First-principles data

B3Si (space group C2/m), substitutional mercury on the boron site (HgB) (site 4 of 4), 1/48 substitution; DFT (LDA) (remark: doubtful: the cells may be in different spin or electronic states, so their differences needn't come from the stated change); calculated largest gap near E_F 0.451 eV; calculated energy gap between occupied and unoccupied states 0.000 eV [experiment: undoped B3Si (Imma): band gap = 2.0 eV (diffuse reflectance)]
TiSn3S8 (titanium tin sulfide) (space group P-3m1), substitutional selenium on the sulfur site (SeS) (site 3 of 4), 1/24 substitution; HSE06+D3(BJ); calculated largest gap near E_F 1.314 eV; calculated energy gap between occupied and unoccupied states 1.314 eV
NiBiAsO5 (space group P-1), Co substituting for Ni, 1 in 4; r2SCAN+rVV10; calculated largest gap near E_F 1.715 eV; calculated energy gap between occupied and unoccupied states 1.715 eV
wurtz-stannite CdCu2S4Si, substitutional manganese on the silicon site (MnSi), 1/4 substitution; DD-RSH-CAM; calculated largest gap near E_F 1.866 eV; calculated energy gap between occupied and unoccupied states 0.000 eV; total magnetization of the cell 3 μ_B; highest spin moment of any atom 4.327 μ_B [experiment: undoped CdCu2S4Si (Pmn21): band gap = 2.52 eV (powder, UV/Vis/NIR diffuse reflectance)]
FKO6Te3 (space group R-3), substitutional strontium on the potassium site (SrK), 1/4 substitution; DFT-PBEsol; calculated largest gap near E_F 2.933 eV; calculated energy gap between occupied and unoccupied states 0.000 eV
Rb2NaMnF6 (rubidium sodium manganese fluoride) (space group I4/mmm), substitutional zinc on the manganese site (ZnMn), 1/4 substitution; DFT-PBEsol; calculated largest gap near E_F 1.633 eV; calculated energy gap between occupied and unoccupied states 0.000 eV
AlGa3P2Sb2 (space group C2), substitutional selenium on the phosphorus site (SeP), 1/8 substitution; DFT-r2SCAN; calculated largest gap near E_F 1.063 eV; calculated energy gap between occupied and unoccupied states 0.000 eV
MgS4SeZn4 (space group Imm2), substitutional aluminum on the magnesium site (AlMg), 1/5 substitution; r2SCAN+D4; calculated largest gap near E_F 2.468 eV; calculated energy gap between occupied and unoccupied states 0.000 eV
BiSAt (space group P21/m); HSE06+D3(BJ); calculated largest gap near E_F 1.920 eV; calculated energy gap between occupied and unoccupied states 1.920 eV
rhombohedral LaAlO3 (space group R-3c), Ta substituting for Al, 1 in 8; CAM-B3LYP; calculated largest gap near E_F 4.567 eV; calculated energy gap between occupied and unoccupied states 3.828 eV; total magnetization of the cell 2 μ_B [experiment: undoped LaAlO3 (R-3c): band gap = 5.6 eV (single crystal, optical measurement)]
MgZn3O4 (magnesium zinc oxide) (space group Cmcm), substitutional copper on the magnesium site (CuMg), 1/4 substitution; HISS; calculated largest gap near E_F 3.829 eV; calculated energy gap between occupied and unoccupied states 3.829 eV; total magnetization of the cell 1 μ_B; highest spin moment of any atom 0.811 μ_B [experiment: Mg0.25Zn0.75O (alloy, wurtzite, P63mc): band gap = 3.8 eV (film, 300 K, optical absorption)]
Ba2LaTaO6 (space group R-3), Y substituting for Ba, 7.14% Y; DFT-HSE06; calculated largest gap near E_F 5.187 eV; calculated energy gap between occupied and unoccupied states 0.000 eV
Cd3HgZn2Te6 (cadmium mercury zinc telluride) (space group Pm); DFT-HSE06; calculated largest gap near E_F 1.258 eV; calculated energy gap between occupied and unoccupied states 1.258 eV
Hf2N2O (space group I4/mmm), substitutional selenium on the nitrogen site (SeN), 1/10 substitution; DFT-HSE06; calculated largest gap near E_F 2.558 eV; calculated energy gap between occupied and unoccupied states 0.000 eV
pyrochlore-type In2O7Si2, substitutional gallium on the indium site (GaIn), 1/8 substitution; optPBE-vdW; calculated largest gap near E_F 1.965 eV; calculated energy gap between occupied and unoccupied states 1.965 eV
orthorhombic S2Si (space group Ibam); DFT (LDA); calculated largest gap near E_F 2.467 eV; calculated energy gap between occupied and unoccupied states 2.467 eV
Cl3MoN (space group P-1), neutral missing chlorine atom (VCl) (site 4 of 6), 40-atom host supercell; DFT-HSE06; calculated largest gap near E_F 1.580 eV; calculated energy gap between occupied and unoccupied states 1.037 eV; total magnetization of the cell 1 μ_B
Mg2Cd3Se2Te3 (space group I-4m2); DFT-PBEsol; calculated largest gap near E_F 1.101 eV; calculated energy gap between occupied and unoccupied states 1.101 eV
In4AlP2As3 (space group P1); DFT-HSE06; calculated largest gap near E_F 1.104 eV; calculated energy gap between occupied and unoccupied states 1.104 eV
As4CdGe2Zn (space group I-4), substitutional gallium on the germanium site (GaGe) (site 2 of 2), 1/8 substitution; DFT-HSE06; calculated largest gap near E_F 0.755 eV; calculated energy gap between occupied and unoccupied states 0.000 eV
O3SiZn (space group Pnma), substitutional indium on the silicon site (InSi), dopant: In, 25%; DD-r2SCANH; calculated largest gap near E_F 3.378 eV; calculated energy gap between occupied and unoccupied states 1.331 eV; total magnetization of the cell 1 μ_B; highest spin moment of any atom 0.522 μ_B
PdSnS4 (palladium tin sulfide) (space group C2/m), neutral sulfur self-interstitial (S_{i}), 36-atom host supercell; DD-PBE0; calculated largest gap near E_F 0.650 eV; calculated energy gap between occupied and unoccupied states 0.650 eV
In3GaAl4P8 (indium gallium aluminum phosphide) (space group P3m1), neutral antisite gallium on the indium sublattice (GaIn) (site 1 of 3), 48-atom host supercell; OFR2; calculated largest gap near E_F 1.036 eV; calculated energy gap between occupied and unoccupied states 1.036 eV
Sr2SnO4 (strontium tin oxide) (space group P4_2/ncm), substitutional iridium on the strontium site (IrSr), 1/8 substitution; DFT-HSE06 (remark: doubtful); calculated largest gap near E_F 1.855 eV [experiment: undoped Sr2SnO4 (Cmce): optical gap = 4.6 eV (roughly, at an unstated temperature, by optical absorption)]
Li2MgCl4 (space group Cmmm); DFT-PBEsol; calculated largest gap near E_F 5.806 eV; calculated energy gap between occupied and unoccupied states 5.806 eV
Al3As4Ga3P2 (space group Pmm2), substitutional germanium on the gallium site (GeGa) (next to 3 As and 1 P), 1/6 substitution; DFT-HSE06; calculated largest gap near E_F 1.415 eV; calculated energy gap between occupied and unoccupied states 0.000 eV
Li2SrAsH (space group Cmcm), neutral Li interstitial, 40-atom cell; DFT-HSE06; calculated largest gap near E_F 1.805 eV; calculated energy gap between occupied and unoccupied states 0.000 eV
4H-S2Sn (space group P6_3mc); HISS; calculated largest gap near E_F 2.493 eV; calculated energy gap between occupied and unoccupied states 2.493 eV [experiment: band gap = 2.22 eV (4-layer polytype, optical absorption)]
MgCd2HgS4 (magnesium cadmium mercury sulfide) (space group I-42m), substitutional phosphorus on the sulfur site (PS), 1/16 substitution; PBEsol0 (remark: doubtful: the run may have ended in a false, metastable or unconverged electronic or spin state); calculated largest gap near E_F 1.281 eV; calculated energy gap between occupied and unoccupied states 0.000 eV
Cd6HgTe7 (cadmium mercury telluride) (space group R3m), neutral antisite tellurium on the cadmium sublattice (TeCd) (site 5 of 6), 42-atom host supercell; sX-LDA; calculated largest gap near E_F 0.552 eV; calculated energy gap between occupied and unoccupied states 0.552 eV
Cs3H2Br (space group P-3m1); r2SCAN0; calculated largest gap near E_F 4.576 eV; calculated energy gap between occupied and unoccupied states 4.576 eV
LaPS (space group Pnma); DFT-r2SCAN; calculated largest gap near E_F 0.500 eV; calculated energy gap between occupied and unoccupied states 0.500 eV